Relaxed structures from a DFT study of As on O's site in PbZrO3 (Pbam)

They can include metastable forms and reference structures, such as a clean host or a free molecule. Learned potentials proposed many of the starting structures, and made any amorphous part.

A periodic cell (AsO95Pb32Zr32, charge +4, atomic moments summing to 0.7 μB), relaxed in r2SCAN:
160
Lattice="0 11.8259 -8.2202 0 -11.8259 -8.2202 -11.8314 0 -8.2202" pbc="T T T"
O -8.973 0.065 -22.502
O -10.498 -1.535 -20.56
Pb -9.784 1.861 -20.587
O -10.222 4.147 -20.534
O -11.83 0 -18.936
O -5.899 0.003 -18.885
O -8.842 -0.027 -18.578
Zr -10.409 -7.416 -18.485
Zr -10.433 4.45 -18.466
Zr -10.259 -1.536 -18.43
Zr -7.403 1.444 -18.427
O -6.12 -2.804 -18.251
O -8.744 3.027 -18.279
O -11.652 -9.018 -18.23
O -9.04 -3.098 -18.234
O -11.692 2.847 -18.209
O -5.726 2.813 -18.235
Pb -7.171 -1.53 -16.457
O -4.756 -1.124 -16.452
Pb -10.08 7.33 -16.512
Pb -10.544 -10.3 -16.446
Pb -7.664 -7.424 -16.398
O -10.054 -7.088 -16.416
O -7.685 -4.811 -16.434
Pb -10.095 -4.429 -16.407
O -10.664 -1.089 -16.446
O -7.07 1.11 -16.407
O -1.13 1.067 -16.381
Pb -10.585 1.549 -16.43
Pb -4.69 1.552 -16.423
Pb -7.65 4.381 -16.45
O -10.038 4.785 -16.428
O -7.691 7.01 -16.429
O -10.702 10.76 -16.379
O -2.831 3.09 -14.669
O -8.998 8.74 -14.67
O -9.062 -3.098 -14.629
O -6.091 -2.82 -14.615
O -11.652 2.82 -14.63
O -5.739 2.839 -14.643
O -8.677 3.11 -14.62
O -11.626 -9.113 -14.549
O -8.741 -8.805 -14.509
O -3.087 -3.019 -14.511
O -0.204 -2.716 -14.548
Zr -10.444 -7.377 -14.389
Zr -4.482 -7.398 -14.389
Zr -7.348 -4.428 -14.389
Zr -10.296 -1.461 -14.372
Zr -4.444 -1.429 -14.438
Zr -7.447 1.478 -14.36
Zr -1.628 1.612 -14.449
Zr -10.403 4.425 -14.365
Zr -4.517 4.463 -14.36
Zr -7.314 7.365 -14.36
Zr -10.203 10.216 -14.441
O -2.857 -0.063 -14.283
O -5.917 -5.915 -14.154
O -8.858 -0.007 -14.211
O -11.811 5.923 -14.231
O -5.916 5.913 -14.225
O -8.873 -5.939 -14.026
O -2.96 -5.885 -14.026
O -5.895 0.02 -13.971
O -8.895 5.936 -13.963
O -2.938 5.891 -13.961
As -0.003 0.007 -12.49
Pb -2.042 -1.86 -12.367
Pb -4.724 -10.376 -12.316
O -7.325 -10.038 -12.317
O -4.275 -7.718 -12.323
Pb -1.788 -7.397 -12.321
Pb -7.61 -7.208 -12.342
Pb -4.22 -4.616 -12.338
Pb -10.043 -4.427 -12.32
O -7.557 -4.108 -12.323
O -1.609 -4.147 -12.314
O -10.481 -1.831 -12.312
O -4.503 -1.787 -12.318
Pb -7.106 -1.45 -12.316
Pb -10.669 1.441 -12.324
Pb -4.76 1.469 -12.272
O -1.323 1.525 -12.343
O -7.238 1.852 -12.317
O -10.212 4.084 -12.316
O -4.3 4.081 -12.321
Pb -7.7 4.429 -12.316
Pb -1.797 4.588 -12.286
Pb -10.032 7.242 -12.284
Pb -4.132 7.399 -12.314
O -7.533 7.745 -12.32
O -4.592 9.974 -12.317
Pb -7.072 10.357 -12.269
O -5.93 -0.002 -10.665
O -8.9 5.93 -10.659
O -2.93 5.894 -10.66
O -8.875 -5.91 -10.613
O -2.954 -5.918 -10.613
O -5.915 -5.912 -10.486
O -0.001 -5.936 -10.39
O -8.882 0.002 -10.403
O -2.985 0.024 -10.359
O -5.915 5.914 -10.402
O 0.001 5.937 -10.391
Zr -1.522 -10.36 -10.258
Zr -4.488 -7.388 -10.258
Zr -7.345 -4.438 -10.258
Zr -10.31 -1.466 -10.256
Zr -7.459 1.471 -10.273
Zr -4.508 4.448 -10.276
Zr -7.323 7.378 -10.275
Zr -1.423 7.416 -10.265
Zr -4.372 10.355 -10.273
Zr -1.399 -4.45 -10.245
Zr -4.428 -1.443 -10.208
Zr -1.571 1.535 -10.206
O -3.091 -3.03 -10.06
O -2.769 -8.732 -10.014
O -9.066 -3.096 -10.013
O -6.108 -2.81 -10.017
O -0.142 -2.846 -9.988
O -5.715 2.807 -10.029
O -8.67 3.115 -10.015
O -2.795 3.093 -10.014
O -3.165 8.707 -10.016
O -0.181 9.02 -10.009
Pb -1.751 -7.328 -8.297
O -4.141 -7.008 -8.209
O -1.793 -4.784 -8.208
Pb -4.182 -4.379 -8.228
Pb -7.14 -1.552 -8.202
Pb -1.243 -1.55 -8.209
O -4.76 -1.111 -8.187
O -7.075 1.124 -8.232
O -1.167 1.089 -8.225
Pb -4.661 1.531 -8.238
Pb -1.735 4.431 -8.189
O -4.144 4.811 -8.215
O -1.777 7.086 -8.196
Pb -4.167 7.423 -8.176
Pb -1.285 10.3 -8.224
O -3.151 -3.109 -6.4
O -6.089 -2.841 -6.422
O -0.175 -2.823 -6.409
O -5.737 2.818 -6.396
O -2.765 3.101 -6.408
Zr -7.386 1.429 -6.218
Zr -1.533 1.462 -6.152
Zr -1.387 7.376 -6.169
Zr -1.428 -4.425 -6.144
Zr -4.383 -1.477 -6.14
O -0.024 -5.928 -6.009
O -2.972 0.008 -5.99
O -5.934 -0.02 -5.751
O 0 -0.001 -5.765
O -1.618 -4.085 -4.095
Pb -1.161 -1.441 -4.103
O -1.349 1.832 -4.093
O 0.001 0 -2.431
O -2.949 -0.004 -2.184

A periodic cell (AsO47Pb16Zr16, charge +7), relaxed in HSE06 with forces of up to 0.12 eV/Å left:
80
Lattice="-5.9157 0 8.2202 5.9157 0 8.2202 0 11.8259 0" pbc="T T T"
O -0.144 9.006 1.81
Zr -1.38 7.365 1.999
O -0.208 5.67 2.1
O 0.033 0.182 2.355
Pb -1.879 9.991 3.832
O 1.236 4.074 4.04
Pb -1.679 4.55 3.967
As 0.352 0.387 4.08
O -1.087 1.534 4.057
Pb 2.246 2.126 4.115
O -1.675 7.686 4.078
O 1.239 10.642 4.062
Pb 1.928 7.431 4.195
O 2.854 5.972 5.744
O -0.026 0.074 5.764
O 2.99 2.984 6.014
O -3.131 6.095 5.97
O 2.991 0.012 6.073
Zr 1.395 4.524 6.14
Zr -1.403 7.476 6.147
O -3.183 0.275 6.154
Zr -1.591 1.605 6.193
O -2.751 3.215 6.163
O -0.167 5.829 6.166
Zr 4.449 1.459 6.281
O 2.855 8.8 6.296
Zr 1.57 10.341 6.272
O -0.074 8.976 6.376
O 0.078 2.935 6.509
O -2.985 8.95 6.462
Pb -1.519 4.624 7.942
Pb -4.098 7.447 7.994
O -1.228 1.152 8.146
Pb -4.486 1.395 8.082
Pb 1.199 1.647 8.09
Pb -1.297 10.266 8.125
O -4.266 4.562 8.232
Pb 4.241 4.622 8.236
O 1.84 4.672 8.178
O 4.149 7.048 8.191
O -1.748 7.089 8.194
Pb 4.687 10.188 8.225
O -4.762 10.816 8.208
O 1.16 10.776 8.178
O 4.788 1.411 8.303
Pb 1.746 7.4 8.324
O -0.072 8.933 9.931
O 0.149 2.829 10.001
O -3.043 8.824 10.035
O 2.935 8.911 10.062
Zr -4.319 10.32 10.133
Zr 4.149 1.41 10.207
Zr -1.454 1.452 10.155
Zr -4.321 4.665 10.237
Zr -1.396 7.453 10.228
Zr 1.384 10.36 10.225
O 2.856 0.029 10.329
O -3.093 2.886 10.348
O 3.273 3.203 10.302
Zr 1.414 4.431 10.252
O -0.067 5.868 10.326
O -2.913 11.798 10.312
O 2.876 6.028 10.521
O -3.028 6.028 10.617
O -0.076 11.799 10.686
O -1.553 1.627 12.305
O 1.423 4.36 12.3
Pb 1.724 7.194 12.266
O -1.588 7.588 12.309
O 1.662 10.102 12.311
Pb -1.477 10.698 12.306
Pb -1.315 4.775 12.404
Pb 1.174 1.487 12.458
O -0.079 11.802 13.951
O -0.182 5.789 14.25
Zr 1.487 10.382 14.332
O 0.245 2.719 14.401
Zr 1.441 4.446 14.387
Zr -1.397 7.463 14.36
O -0.054 8.941 14.69

A periodic cell (AsO47Pb16Zr16, charge +6, net moment 1 μB), relaxed in HSE06 with forces of up to 0.17 eV/Å left:
80
Lattice="-5.9157 0 8.2202 5.9157 0 8.2202 0 11.8259 0" pbc="T T T"
O -0.095 8.936 1.775
Zr -1.388 7.354 1.979
O -0.22 5.652 2.093
O -0.127 0.01 2.386
Pb -1.909 9.962 3.85
Pb -1.522 4.551 3.911
O -1.165 1.558 4.048
O 1.205 4.19 4.036
As 0.319 0.343 4.078
Pb 2.271 2.165 4.123
O -1.63 7.657 4.076
O 1.251 10.554 4.07
Pb 1.927 7.435 4.189
O -0.17 11.766 5.733
O 2.806 6.038 5.806
O -3.159 6.124 5.944
O 2.945 0.084 6.053
Zr 1.41 4.516 6.133
Zr -1.402 7.46 6.147
O -3.2 0.285 6.217
Zr -1.593 1.604 6.171
O 3.094 3.084 6.159
O -2.736 3.231 6.227
O -0.194 5.793 6.192
Zr 1.57 10.349 6.246
Zr 4.46 1.483 6.309
O 2.886 8.849 6.304
O 0.128 2.879 6.447
O -0.021 8.906 6.416
O -2.953 8.971 6.418
Pb -1.513 4.603 7.984
Pb -4.113 7.421 7.978
O -1.211 1.171 8.145
Pb -4.464 1.378 8.07
Pb 1.208 1.617 8.091
Pb 4.219 4.565 8.145
Pb -1.279 10.281 8.087
O -4.259 4.692 8.223
O 1.801 4.722 8.188
O 4.136 7.049 8.187
O -1.764 7.065 8.194
Pb 1.728 7.393 8.226
Pb 4.72 10.185 8.233
O -4.749 10.802 8.227
O 1.159 10.791 8.159
O 4.788 1.403 8.327
O -0.042 8.897 9.887
O 0.184 2.81 10.005
Zr -1.466 1.478 10.149
O -2.995 8.873 10.053
O 2.949 8.921 10.098
Zr 4.116 1.396 10.225
Zr 1.448 4.429 10.246
Zr -4.285 4.677 10.236
Zr -1.395 7.459 10.226
Zr -4.32 10.31 10.161
Zr 1.37 10.356 10.21
O 2.778 0.062 10.307
O -3.01 2.983 10.264
O 3.274 3.217 10.281
O -0.084 5.846 10.341
O -2.972 0.046 10.353
O 2.87 6.015 10.572
O -3.047 6.081 10.608
O -0.132 11.75 10.636
O -1.365 1.69 12.319
O 1.296 4.314 12.311
Pb 1.739 7.191 12.261
O -1.576 7.604 12.309
O 1.61 10.12 12.309
Pb -1.472 10.708 12.322
Pb 1.099 1.536 12.411
Pb -1.231 4.725 12.354
O -0.105 11.769 14.019
O -0.201 5.771 14.261
Zr 1.482 10.393 14.337
Zr 1.467 4.443 14.395
Zr -1.403 7.453 14.354
O 0.28 2.713 14.478
O -0.03 8.915 14.703

A periodic cell (AsO47Pb16Zr16, charge +5), relaxed in HSE06:
80
Lattice="-5.9157 0 8.2202 5.9157 0 8.2202 0 11.8259 0" pbc="T T T"
O 0.189 2.714 1.913
O -0.187 9.112 1.911
Zr 1.373 4.454 2.008
Zr -1.374 7.378 2.009
O -0.001 5.914 2.237
Pb 2.029 1.859 3.836
Pb -2.035 9.969 3.858
As 0.003 11.823 4.002
O -1.338 1.452 4.082
O 1.684 4.084 4.101
O -1.682 7.743 4.101
O 1.336 10.378 4.081
Pb -1.833 4.604 4.16
Pb 1.833 7.224 4.165
O 0.002 0.002 5.73
O 2.986 5.871 5.798
O -2.984 5.953 5.798
O 0.001 5.914 5.905
O -3.079 0.125 6.088
O 3.083 11.698 6.091
Zr 4.403 1.471 6.231
Zr -1.598 1.558 6.202
Zr 1.384 4.429 6.159
Zr -1.382 7.396 6.158
Zr 1.599 10.269 6.203
Zr -4.406 10.355 6.235
O -2.794 3.133 6.301
O 2.791 8.691 6.295
O 0.101 2.878 6.443
O -3.042 8.842 6.447
O -0.104 8.952 6.439
O 3.041 2.984 6.455
Pb 1.235 1.609 8.107
Pb 4.106 4.511 8.073
Pb -4.104 7.311 8.069
Pb -1.233 10.22 8.109
O -1.184 1.087 8.163
O -4.167 4.695 8.211
O 1.762 4.841 8.188
O -1.76 6.987 8.185
O 4.164 7.133 8.21
O 1.185 10.734 8.163
O 4.806 1.073 8.278
Pb -4.618 1.521 8.25
Pb -1.76 4.444 8.252
Pb 1.759 7.381 8.253
Pb 4.612 10.307 8.255
O -4.807 10.752 8.276
O 0.101 2.868 9.966
O 3.057 3.099 9.958
O -3.056 8.725 9.959
O -0.102 8.959 9.968
Zr -1.426 1.42 10.183
Zr 4.263 1.631 10.191
O -2.891 2.939 10.165
O 2.891 8.887 10.165
Zr -4.262 10.194 10.187
Zr 1.429 10.404 10.184
O -3.064 0.051 10.321
Zr 1.384 4.429 10.262
Zr -1.384 7.397 10.261
O 3.064 11.773 10.323
O 0 5.913 10.381
O -2.955 5.854 10.6
O 2.955 5.971 10.603
O 0.001 0.001 10.728
O -1.641 1.706 12.334
O 1.605 4.21 12.295
Pb -1.706 4.606 12.263
Pb 1.705 7.219 12.267
O -1.606 7.614 12.295
O 1.636 10.12 12.334
Pb 1.309 1.32 12.487
Pb -1.305 10.5 12.49
O 0.002 0.001 13.914
Zr 1.381 4.409 14.343
O 0.003 5.916 14.284
Zr -1.382 7.416 14.344
O 0.167 2.776 14.518
O -0.172 9.053 14.513

A periodic cell (AsO47Pb16Zr16, charge +4, net moment 1 μB), relaxed in HSE06:
80
Lattice="-5.9157 0 8.2202 5.9157 0 8.2202 0 11.8259 0" pbc="T T T"
O 0.045 2.909 1.947
O -0.323 9.216 1.963
As 1.21 1.548 2.07
Zr 1.431 4.62 2.102
O 0.08 6.046 2.145
Zr -1.424 7.421 2.052
O -1.304 1.464 4.011
O 1.668 4.188 4.133
Pb -1.884 4.5 4.102
O -1.634 7.721 4.108
O 1.238 10.241 4.059
Pb -1.171 10.166 4.163
Pb 1.813 7.392 4.337
Pb 1.471 1.532 4.83
O -2.812 5.756 5.937
O 3.029 5.855 5.871
Zr -1.54 1.417 6.047
O 0.09 6.023 6.021
O 0.108 0.086 6.087
Zr -4.394 10.24 6.144
O -2.94 11.743 6.144
O 3.002 11.775 6.109
Zr 1.39 4.504 6.184
Zr -1.434 7.384 6.153
O 2.706 8.652 6.216
O -0.235 9.058 6.239
Zr 1.541 10.325 6.172
Zr 4.399 1.451 6.27
O 0.107 2.886 6.322
O -2.871 2.963 6.293
O 3.073 3.026 6.385
O -3.15 8.675 6.387
Pb -4.458 1.305 7.546
Pb -1.813 4.446 8.007
Pb -4.158 7.334 8.109
O -1.283 1.225 8.218
Pb 4.07 4.481 8.213
O -4.129 4.695 8.24
O 1.744 4.798 8.229
O -1.75 7.065 8.211
O 4.121 7.169 8.228
Pb -1.196 10.317 8.17
Pb 4.678 10.362 8.191
O 1.211 10.451 8.222
O -4.765 10.57 8.249
O 4.727 1.107 8.314
Pb 1.022 1.482 8.266
Pb 1.711 7.431 8.258
O 2.919 3.018 10.04
O -0.054 2.964 10.091
O -3.203 8.581 10.086
O -3.28 2.603 10.175
O 2.655 8.605 10.178
O -0.295 9.063 10.169
Zr -4.287 10.16 10.24
Zr -1.505 1.345 10.294
Zr 4.109 1.526 10.252
Zr 1.317 4.455 10.277
Zr -1.423 7.334 10.267
Zr 1.531 10.327 10.267
O -2.874 11.649 10.342
O 3.071 11.654 10.317
O 0.181 6.116 10.397
O 0.113 0.094 10.481
O -2.768 5.676 10.542
O 3.065 5.844 10.602
Pb 1.754 7.378 12.13
Pb 1.028 1.494 12.318
O 1.599 4.21 12.319
O -1.629 7.67 12.33
O 1.285 10.047 12.331
Pb -1.153 10.137 12.288
O -1.348 1.682 12.362
Pb -1.819 4.407 12.461
O 0.14 0.116 14.192
Zr 1.383 4.451 14.368
O 0.047 5.962 14.356
Zr -1.395 7.379 14.403
O 0.097 2.886 14.536
O -0.234 9.05 14.52

A periodic cell (AsO47Pb16Zr16, charge +3), relaxed in HSE06 with forces of up to 0.33 eV/Å left:
80
Lattice="-5.9157 0 8.2202 5.9157 0 8.2202 0 11.8259 0" pbc="T T T"
O 0.181 2.742 1.877
O -0.173 9.068 1.874
Zr 1.376 4.433 2.018
Zr -1.381 7.392 2.018
O -0.016 5.899 2.155
As -0.003 0.015 3.893
Pb 2.018 1.819 4.037
Pb -1.999 10.014 4.028
O -1.39 1.52 4.064
O 1.578 4.228 4.095
Pb -1.804 4.639 4.126
Pb 1.806 7.196 4.142
O -1.583 7.599 4.096
O 1.405 10.291 4.068
O -0.007 11.816 5.697
O -2.972 5.912 5.783
O 2.976 5.907 5.785
O 0.003 5.916 5.992
O -2.981 11.822 6.102
O 2.988 11.824 6.097
Zr -1.598 1.525 6.159
Zr 4.425 1.457 6.232
Zr 1.39 4.434 6.171
Zr -1.391 7.39 6.173
Zr 1.599 10.3 6.153
Zr -4.422 10.372 6.236
O -2.803 3.093 6.347
O 2.794 8.721 6.345
O 0.142 2.843 6.387
O 3.115 3.06 6.406
O -3.123 8.758 6.401
O -0.142 8.977 6.392
Pb 1.209 1.562 8.119
Pb 4.137 4.502 8.098
Pb -4.135 7.328 8.109
Pb -1.207 10.264 8.119
O -1.165 1.127 8.152
Pb -4.646 1.538 8.231
Pb -1.771 4.4 8.231
O -4.139 4.73 8.205
O 1.78 4.828 8.196
O -1.782 7.004 8.198
O 4.135 7.096 8.206
Pb 1.763 7.428 8.232
Pb 4.648 10.286 8.234
O 1.164 10.696 8.151
O 4.801 1.078 8.288
O -4.805 10.747 8.29
O 0.148 2.855 9.967
O 3.065 3.09 9.965
O -3.061 8.746 9.967
O -0.141 8.964 9.974
O -2.807 3.051 10.117
O 2.818 8.786 10.127
Zr -1.466 1.438 10.196
Zr 4.254 1.613 10.213
Zr -4.259 10.216 10.224
Zr 1.466 10.389 10.194
O -3.045 0.086 10.332
Zr 1.392 4.444 10.255
Zr -1.396 7.385 10.256
O 3.038 11.749 10.328
O -0.007 5.909 10.41
O -2.968 5.909 10.63
O 2.955 5.923 10.637
O -0.001 11.824 10.563
O -1.272 1.732 12.326
O 1.568 4.133 12.301
Pb -1.756 4.545 12.258
Pb 1.752 7.283 12.272
O -1.577 7.691 12.303
O 1.295 10.098 12.329
Pb 1.107 1.452 12.379
Pb -1.101 10.372 12.387
O 0.004 0.003 14.063
Zr 1.401 4.422 14.346
O 0.003 5.917 14.281
Zr -1.401 7.403 14.349
O 0.182 2.81 14.614
O -0.191 9.026 14.605

A periodic cell (AsO47Pb16Zr16, charge +2, net moment 1 μB), relaxed in HSE06:
80
Lattice="-5.9157 0 8.2202 5.9157 0 8.2202 0 11.8259 0" pbc="T T T"
O 0.152 2.81 1.937
O -0.305 9.123 1.924
Zr -1.412 7.354 2.047
As 1.249 1.282 2.131
Zr 1.482 4.497 2.076
O 0.055 5.946 2.175
O -1.438 1.619 4.075
O 1.67 4.125 4.13
Pb -1.847 4.447 4.13
O -1.632 7.748 4.103
O 1.228 10.147 4.077
Pb 1.82 7.283 4.176
Pb -1.157 10.129 4.21
Pb 1.409 1.56 4.854
O -2.908 5.862 5.798
O 2.976 5.899 5.86
O 0.041 5.972 5.971
O 0.008 0.035 6.052
Zr -1.575 1.416 6.085
O 2.941 11.788 6.063
Zr 4.372 1.436 6.232
Zr 1.401 4.503 6.181
Zr -1.431 7.349 6.179
Zr 1.519 10.304 6.17
O -2.983 11.763 6.187
O 0.08 2.893 6.327
O -3.176 8.667 6.322
O -0.258 9.043 6.252
O -2.883 3.003 6.376
O 3.041 3.012 6.401
O 2.749 8.709 6.362
Pb -4.545 1.335 7.567
Pb 4.106 4.371 8.13
Pb -4.169 7.303 8.118
Pb -1.74 4.284 8.152
O -4.117 4.758 8.226
O 1.758 4.769 8.227
O -1.767 7.079 8.217
O 4.136 7.119 8.231
Pb 1.788 7.475 8.223
Pb -1.212 10.342 8.24
Pb 4.693 10.311 8.155
O -4.756 10.549 8.239
O 1.181 10.47 8.225
O 4.677 1.161 8.251
O -1.341 1.306 8.26
Pb 1.017 1.445 8.409
O 3.086 3.079 10.024
O -2.565 3.351 10.121
O -3.181 8.6 10.059
O 2.708 8.666 10.116
O 0.17 2.823 10.163
O -0.288 9.056 10.164
Zr -4.341 10.122 10.236
Zr -1.737 1.441 10.287
Zr 4.238 1.521 10.26
Zr 1.399 4.466 10.278
Zr -1.423 7.339 10.275
Zr 1.549 10.333 10.27
O 2.998 11.759 10.316
O 0.027 0.083 10.449
O 0.011 5.923 10.423
O -2.786 11.469 10.381
O -2.975 5.947 10.717
O 3.003 5.885 10.652
Pb 1.005 1.502 12.148
Pb -1.791 4.361 12.248
Pb -1.193 10.236 12.172
O -1.423 1.701 12.325
O 1.637 4.135 12.324
Pb 1.83 7.375 12.275
O -1.63 7.748 12.338
O 1.293 10.082 12.319
O 0.072 0.086 14.201
O 0.072 5.993 14.329
Zr 1.392 4.452 14.363
Zr -1.413 7.372 14.369
Zr 1.494 10.25 14.358
O 0.043 2.933 14.541
O -0.221 9.02 14.588

A periodic cell (AsO47Pb16Zr16, charge +1), relaxed in HSE06 with forces of up to 0.19 eV/Å left:
80
Lattice="-5.9157 0 8.2202 5.9157 0 8.2202 0 11.8259 0" pbc="T T T"
O 0.052 2.889 1.904
O -0.272 9.111 1.926
Zr 1.466 4.458 2.079
Zr -1.402 7.355 2.053
As 1.18 1.315 2.152
O 0.082 5.965 2.181
O -1.503 1.672 4.069
O 1.679 4.085 4.138
O -1.629 7.753 4.106
O 1.247 10.139 4.086
Pb -1.837 4.385 4.18
Pb 1.805 7.256 4.178
Pb -1.154 10.142 4.223
Pb 1.52 1.557 4.807
O -2.917 5.877 5.793
O 2.974 5.91 5.836
O 0.008 0.033 6.02
O 0.048 5.962 5.976
Zr -1.558 1.412 6.073
Zr -4.402 10.26 6.131
O -2.929 11.707 6.113
O 3.063 11.651 6.132
Zr 4.369 1.444 6.234
Zr 1.422 4.481 6.2
Zr -1.427 7.331 6.175
Zr 1.531 10.31 6.173
O -2.845 3.055 6.321
O -3.196 8.648 6.315
O -0.271 9.039 6.269
O 0.06 2.919 6.355
O 2.727 8.689 6.37
O 3.088 3.061 6.519
Pb -4.517 1.304 7.632
Pb -1.723 4.271 8.143
Pb -4.163 7.272 8.132
Pb 4.665 10.322 8.129
O 4.697 1.133 8.234
Pb 4.143 4.343 8.175
O -4.128 4.73 8.225
O 1.739 4.802 8.233
O -1.77 7.07 8.213
O 4.157 7.148 8.229
Pb 1.797 7.459 8.243
Pb -1.2 10.301 8.233
O 1.17 10.498 8.22
O -4.74 10.572 8.213
O -1.385 1.322 8.25
Pb 1.005 1.464 8.393
O 3.052 3.058 9.979
O -3.172 8.625 10.028
O 0.163 2.831 10.148
O -2.559 3.364 10.129
O 2.732 8.698 10.098
O -0.253 9.026 10.105
Zr -4.342 10.137 10.234
Zr -1.757 1.438 10.286
Zr 4.236 1.521 10.253
Zr 1.404 4.474 10.275
Zr -1.424 7.355 10.286
Zr 1.533 10.324 10.27
O 2.976 11.773 10.308
O -0.021 5.903 10.432
O -2.833 11.512 10.423
O -0.001 0.093 10.46
O 2.998 5.901 10.635
O -2.989 5.952 10.718
Pb 1.003 1.485 12.15
Pb -1.761 4.377 12.206
O -1.474 1.72 12.328
O 1.64 4.141 12.32
Pb 1.839 7.355 12.31
O -1.632 7.752 12.334
O 1.284 10.068 12.309
Pb -1.197 10.27 12.306
O 0.038 0.058 14.105
O 0.089 6.01 14.319
Zr 1.385 4.433 14.366
Zr -1.418 7.362 14.37
O 0.02 2.946 14.52
O -0.252 9.049 14.547

A periodic cell (AsO47Pb16Zr16, net moment 1 μB), relaxed in HSE06 with forces of up to 0.11 eV/Å left:
80
Lattice="-5.9157 0 8.2202 5.9157 0 8.2202 0 11.8259 0" pbc="T T T"
O -0.419 3.443 1.922
O -0.207 9.112 1.89
Zr 1.338 4.395 2.072
Zr -1.366 7.384 2.055
O 0.258 6.176 2.207
As 0.545 0.582 2.465
Pb -1.042 10.469 3.926
Pb 1.769 7.298 4.006
O -1.862 1.903 4.108
O 1.644 4.121 4.103
Pb -1.738 4.47 4.119
O -1.625 7.623 4.082
O 1.491 9.894 4.089
Pb 1.518 1.62 4.763
O -0.007 0.022 5.808
O 2.994 5.872 5.828
O -2.989 5.928 5.879
O 0.002 5.931 5.921
O -3.001 0.009 6.106
O 2.905 0.017 6.078
Zr -1.583 1.463 6.107
Zr -4.35 10.297 6.137
Zr 1.543 10.28 6.135
O 0.105 2.858 6.21
Zr 1.386 4.522 6.218
Zr -1.385 7.399 6.151
Zr 4.397 1.447 6.253
O 3.014 3.001 6.309
O -3.107 8.715 6.277
O -0.1 8.953 6.335
O -2.871 3.041 6.517
O 2.858 8.773 6.466
Pb -4.617 1.367 7.979
Pb -4.136 7.25 8.091
O -1.282 1.205 8.204
O -4.234 4.754 8.241
O 1.625 4.841 8.206
O -1.705 7.116 8.204
O 4.199 7.109 8.226
Pb 1.806 7.487 8.24
Pb -1.181 10.333 8.208
Pb 4.786 10.281 8.175
O -4.613 10.534 8.233
O 1.191 10.578 8.214
O 4.662 1.282 8.27
Pb -1.857 4.216 8.323
Pb 4.124 4.429 8.302
Pb 1.084 1.446 8.429
O 2.767 3.005 9.794
O -3.003 2.886 9.972
O -0.066 2.976 10.07
O -3.203 8.413 10.1
O 2.762 8.704 10.084
O -0.28 9.11 10.151
Zr -4.162 10.126 10.227
Zr -1.601 1.386 10.301
Zr 4.129 1.661 10.291
Zr 1.344 4.458 10.288
Zr -1.387 7.311 10.252
Zr 1.567 10.365 10.263
O -2.501 11.345 10.281
O 3.065 11.743 10.345
O 0.22 0.224 10.426
O 3.112 5.782 10.522
O 0.164 6.074 10.477
O -2.791 5.74 10.618
Pb -1.17 10.176 12.244
O -1.434 1.623 12.33
O 1.663 4.112 12.314
Pb 1.887 7.365 12.336
O -1.598 7.749 12.329
O 1.296 10.124 12.311
Pb 1.109 1.46 12.407
Pb -1.863 4.42 12.396
O 0.057 0.05 14.265
O 0.031 5.942 14.253
Zr 1.415 4.435 14.358
Zr -1.408 7.37 14.368
O 0.096 2.874 14.488
O -0.147 8.985 14.595

A periodic cell (AsO47Pb16Zr16, charge -1), relaxed in HSE06:
80
Lattice="-5.9157 0 8.2202 5.9157 0 8.2202 0 11.8259 0" pbc="T T T"
O -0.028 3.048 1.7
O 0.032 8.776 1.707
Zr 1.382 4.454 2.075
Zr -1.384 7.372 2.078
O -0.006 5.909 2.198
As -0.004 0.004 2.45
O -1.729 1.997 4.114
O 1.614 4.138 4.091
Pb -1.835 4.471 4.088
Pb 1.843 7.344 4.114
O -1.617 7.681 4.094
O 1.713 9.836 4.117
Pb 1.417 1.479 4.41
Pb -1.408 10.33 4.417
O 0.006 0.003 5.748
O -2.964 5.937 5.835
O 2.978 5.873 5.827
O 2.884 0.047 5.983
O 0.013 5.921 5.964
O -2.87 11.763 5.983
Zr -1.581 1.526 6.11
Zr 1.581 10.294 6.115
Zr 4.393 1.469 6.201
Zr 1.393 4.461 6.172
Zr -1.393 7.353 6.178
Zr -4.389 10.356 6.203
O 0.153 2.799 6.259
O 3.083 3.086 6.291
O -3.087 8.728 6.288
O -0.166 9.034 6.267
O -2.809 3.099 6.483
O 2.793 8.702 6.463
Pb 4.217 4.39 8.101
Pb -4.218 7.445 8.115
O -1.152 1.116 8.19
Pb 1.173 1.448 8.181
O 4.439 1.426 8.219
O -4.167 4.789 8.213
O 1.653 4.76 8.198
O 4.172 7.039 8.213
O -1.65 7.061 8.2
O -4.442 10.395 8.22
Pb -1.171 10.361 8.192
O 1.155 10.709 8.19
Pb -1.879 4.384 8.304
Pb 1.876 7.429 8.315
Pb -4.809 1.531 8.546
Pb 4.808 10.293 8.551
O -2.984 2.845 9.944
O 2.995 8.99 9.943
O 3.148 3.445 10.038
O -3.126 8.404 10.029
O 0.161 2.801 10.106
O -0.138 9.003 10.094
O 2.669 0.28 10.316
Zr -1.526 1.433 10.269
Zr 4.072 1.713 10.268
Zr 1.365 4.488 10.26
Zr -1.363 7.335 10.264
Zr -4.08 10.114 10.277
Zr 1.526 10.386 10.274
O -2.685 11.558 10.325
O -0.01 5.899 10.512
O 2.815 6.119 10.55
O -2.831 5.724 10.561
O -0.005 11.816 10.672
Pb 1.107 1.468 12.317
O -1.418 1.732 12.305
O 1.675 4.147 12.327
O -1.666 7.674 12.328
O 1.424 10.083 12.307
Pb -1.108 10.373 12.334
Pb -1.832 4.457 12.42
Pb 1.831 7.371 12.435
O 0.001 11.822 14.109
O 0.004 5.913 14.258
Zr 1.405 4.413 14.381
Zr -1.399 7.412 14.381
O 0.076 2.904 14.513
O -0.076 8.92 14.512
